At the r2SCAN+rVV10 level, face-centered cubic Co shows a bulk elastic modulus of 224 GPa. Experiment gives Co (Fm-3m) a bulk modulus of 182 GPa (300 K).
According to DFT (PBE), Ba$_{2}$Hf$_{2}$N$_{3}$F$_{3}$ in P4mm, #99 has a DOS near E$_{F}$ (about ±0.2 eV) of 0.117 states/eV per atom.
At the PBE+D3(BJ) level, alpha-BeI2 in Ibam shows a V/N of 33.4 A^3/atom. As measured, it has a volume of 34.29 Å³/atom (diffraction).
At the DFT (PBE) level, GeTiO4 in F-43m shows a one-third of the trace of the high-frequency dielectric tensor of 2.655, a long-wavelength refractive index n$_{∞}$ averaged over polarisation directions of 1.629 and a double refraction (n$_{e}$ − n$_{o}$) of 0.000.
At the PET-OMat-S+D3(BJ) (machine-learned potential) level, Cd$_{2}$ZnSeTe$_{2}$ in P3m1, #156 shows a V/N of 30.4 A^3/atom.
According to DFT (PBEsol), face-centered cubic Al has a DOS near E$_{F}$ (about ±0.2 eV) of 0.384 states/eV per atom, a ⟨v$_{F}$⟩ of 14.91 10⁵ m/s, a Hill-averaged shear modulus G$_{H}$ of 35.39 GPa, a Hill-averaged Young's modulus of 92.96 GPa, a second-order elastic constant C$_{11}$ of 122.6 GPa and a second-order elastic constant C$_{12}$ of 63.06 GPa. Experimentally, Al (Fm-3m) has a shear modulus of 25 GPa (approximate), a Young's modulus of 70.6 GPa (fcc, 293 K), a C11 of 108 GPa (fcc, single crystal, 298 K) and a C12 of 60.8 GPa (fcc, single crystal).
According to AM05, rhombohedral WS$_{2}$ (remark: doubtful: it includes the strain energy of another functional's geometry) has a formation energy of -0.97 eV per atom. Experiment gives WS2 (P63/mmc) a formation enthalpy of -259.41 kJ/mol (298 K).
According to DFT-LDA, Cd$_{6}$Se$_{5}$Te in R3, #146 (-1% uniaxial strain along [0001]) has a theoretical energy gap of 0.46 eV.
At the MACE-MPA-0 (machine-learned potential) level, Mg$_{3}$Cd$_{4}$O$_{7}$ in R3m, #160 shows a formation energy of -1.78 eV per atom.
At the DFT (PBEsol) level, Cd$_{6}$SSe$_{2}$Te$_{3}$ in C2/m, #12 shows a DOS near E$_{F}$ (about ±0.4 eV) of 0.260 states/eV per atom.
According to rSCAN, Sn$_{3}$TeSe$_{5}$ in P31m, #157 (on the lattice of Pt3TeSe5) has a DOS near E$_{F}$ (about ±0.2 eV) of 0.273 states/eV per atom.
At the DFT (PBE) level, K$_{2}$LiBiCl$_{6}$ in P4/mmm, #123 (remark: without LO-TO splitting) shows a highest-frequency Γ mode without LO–TO splitting of 254 cm^-1.
According to MACE-MPA-0 (machine-learned potential), RuCoCuAl in F-43m has a bulk elastic modulus of 178 GPa.
According to PBE+U, Tb$_{2}$FeAlO$_{6}$ in P2$_{1}$/c, #14 (remark: 4f levels left out) has a theoretical lowest unoccupied minus highest occupied band energy on the Brillouin-zone sampling grid (can exceed the band gap, 0 if smaller than 0.1 eV) of 2.83 eV.
At the PBE+U level, Li$_{3}$Ni$_{4}$O$_{4}$F$_{3}$ in I4/mmm, #139 shows a formation energy of -2.05 eV per atom.
According to GFN1-xTB (tight binding), cubic diamond (C) (-1% biaxial strain in the (001) plane) has a strain energy E$_{s}$ of 4.261 meV per atom and an average in-plane stress (σ$_{xx}$ + σ$_{yy}$)/2 (tensile > 0) of -12.44 GPa.
According to HSE06 hybrid DFT, Pb$_{4}$S$_{2}$SeTe in P2/m, #10 (-1.5% biaxial strain in the (001) plane) has a theoretical direct band gap of 0.456 eV.
At the r2SCAN meta-GGA level, YAl$_{3}$O$_{6}$ in R3, #146 (+2.4% uniaxial strain along [0001]) shows a mean transverse strain ε$_{trans}$ of -0.399 %.
According to MACE-MPA-0 (machine-learned potential), MgLu$_{4}$Pd$_{2}$Zn in R$\bar{3}$m, #166 (+1.2% biaxial strain in the (0001) plane) has a strain energy E$_{s}$ of 2.424 meV per atom and an average in-plane stress (σ$_{xx}$ + σ$_{yy}$)/2 (tensile > 0) of 1.462 GPa.
According to DFT (PBEsol), CoTiNi$_{2}$Ge$_{4}$ in Pm, #6 has a V/N of 14.0 A^3/atom.
According to SevenNet-l3i5 (machine-learned potential), VAl2Ge in P4/mmm has a min. optical phonon freq. at Γ (imag. as negative) of 113.3 cm^-1.
At the DFT-LDA level, RuCo$_{4}$Si$_{10}$ in Immm, #71 (-0.75% biaxial strain in the (001) plane) shows a DOS near E$_{F}$ (about ±0.4 eV) of 0.423 states/eV per atom.
According to DFT-LDA, Ti$_{5}$Nb$_{3}$ in Pm, #6 has a DOS near E$_{F}$ (about ±0.2 eV) of 1.231 states/eV per atom.
At the r2SCAN meta-GGA level, Mo$_{2}$NbN$_{3}$ in P$\bar{6}$, #174 (-1.5% uniaxial strain along [0001]) shows a V/N of 11.0 A^3/atom.
At the DFT (PBE) level, TaNb$_{2}$N$_{3}$ in Cm, #8 (-0.75% uniaxial strain along [010]) shows a DOS near E$_{F}$ (about ±0.2 eV) of 0.080 states/eV per atom.
At the PBE+D3(BJ) level, CdSn$_{3}$O$_{4}$ in Pmm2, #25 (remark: doubtful) shows a DOS near E$_{F}$ (about ±0.2 eV) of 0.086 states/eV per atom.
According to DFT (PBE), AlNbO$_{4}$ in Cmmm, #65 (+1% uniaxial strain along [001]) (remark: without LO-TO splitting) has a highest-frequency Γ mode without LO–TO splitting of 805 cm^-1.
According to r2SCAN meta-GGA, BaY$_{2}$Zr in P$\bar{6}$m2, #187 (+1% uniaxial strain along [1-100]) (remark: doubtful) has a ⟨v$_{F}$⟩ of 2.680 10⁵ m/s.
At the DFT (PBEsol) level, NaSbTe$_{2}$ in R$\bar{3}$m, #166 shows a ΔE relative to P3m1 of -167.4 meV per atom.
At the DFT (PBEsol) level, LiBi$_{2}$ in Cmcm, #63 shows a V/N of 26.8 A^3/atom.
At the DFT (PBEsol) level, InAl$_{3}$O$_{6}$ in R$\bar{3}$, #148 (on the lattice of GaAl3O6) shows a Hill-averaged shear modulus G$_{H}$ of 127.3 GPa, a Hill-averaged Young's modulus of 326.8 GPa, a second-order elastic constant C$_{11}$ of 509.8 GPa, a second-order elastic constant C$_{12}$ of 197.7 GPa and a second-order elastic constant C$_{13}$ of 126.8 GPa.
According to DFT (PBE), face-centered cubic Pt has a DOS near E$_{F}$ (about ±0.2 eV) of 1.874 states/eV per atom, a ⟨v$_{F}$⟩ of 4.120 10⁵ m/s, a Hill-averaged shear modulus G$_{H}$ of 54.63 GPa, a Hill-averaged Young's modulus of 152.8 GPa, a second-order elastic constant C$_{11}$ of 309.5 GPa and a second-order elastic constant C$_{12}$ of 221.0 GPa. In experiments on it, the shear modulus is 60.9 GPa (annealed), the Young's modulus is 165 GPa (fcc, 298 K, annealed), the C11 is 347 GPa (cubic, single crystal, 298 K) and the C12 is 251 GPa (fcc).